mBEEF predicts that Ni$_{4}$Si(110) in No. 87 (11.5 Å film) has a work function of 4.48 eV.
r²SCAN predicts that a neutral Pt interstitial in La2VPt3Si4 in P-4m2 (30-atom cell) (remark: doubtful) has an average DOS within approximately ±0.4 eV of the Fermi level of 0.438 states/eV per atom, a spin polarization near the Fermi level of 3.19 %, a cell spin magnetic moment of 2.26 μB and a largest single-site spin moment (m$_{max}$) of 1.928 μB.
r2SCAN+D3(BJ)-ATM predicts that a neutral Cu vacancy (next to 4 Cu and 8 Pt) in Pt4Cu3Sn in I4/mmm (32-atom cell, from the pure elements) has an E$_{f}$ of 1.35 eV.
r2SCAN+rVV10+SOC predicts that an arsenic-on-tellurium substitution (AsTe) in Au$_{3}$NbTe$_{4}$ in No. 215 (1 in 16) (remark: doubtful: it includes the strain energy of another functional's geometry) has a substitution energy of 0.67 eV.
GGA-PBEsol predicts that a tantalum-on-scandium substitution (TaSc) in LaSc$_{2}$In$_{3}$ in No. 123 (1 in 8) has a substitution energy of 2.21 eV.
r²SCAN predicts that a tin-on-aluminum substitution (SnAl) in La$_{4}$AgZn$_{2}$Al in No. 166 (1 in 4) has a lattice parameter along the a axis of 5.368 Å, a cell length c of 26.34 Å, an average of the 8 shortest interatomic distances from the doping site of 3.342 Å and a relative change in volume per atom of 0.909 %.
PET-OMat-S (machine-learned potential) gives Fe$_{5}$Co$_{3}$Pd$_{2}$ in No. 123 an elastic stiffness constant C$_{44}$ of 103.3 GPa, a Poisson's ratio (Hill) of 0.316, a longitudinal wave velocity of the polycrystalline aggregate of 5.418 km/s, a polycrystalline shear wave velocity of 2.811 km/s and a Debye temperature (elastic) of 404.3 K.
GGA-PBEsol predicts that Sr3Cr2O8 in C2 has an average volume per atom of 13.6 Å³ per atom. In the lab, Sr3Cr2O8 (R-3m) shows a volume of 13.89 Å³/atom (diffraction).